Calculated properties

Compound; Space group; Theory; Result; measured
tetragonal W-Co-Al compound WCo2Al3; P4/mmm; r2SCAN meta-GGA; "D_calc 8.445 g/cc; avg. NN distance rNN 2.487 Å; a-axis lattice constant 2.788 Å; c lattice constant 9.677 Å; mean bond length between the W site and its 8 nearest neighbours 2.791 Å"; -
orthorhombic GeO8Zr3; Pmmm; r²SCAN+D3(BJ); V/N 12.0 Å3/atom; GeO8Zr3 (I-42m): volume = 10.91 Å³/atom (diffraction)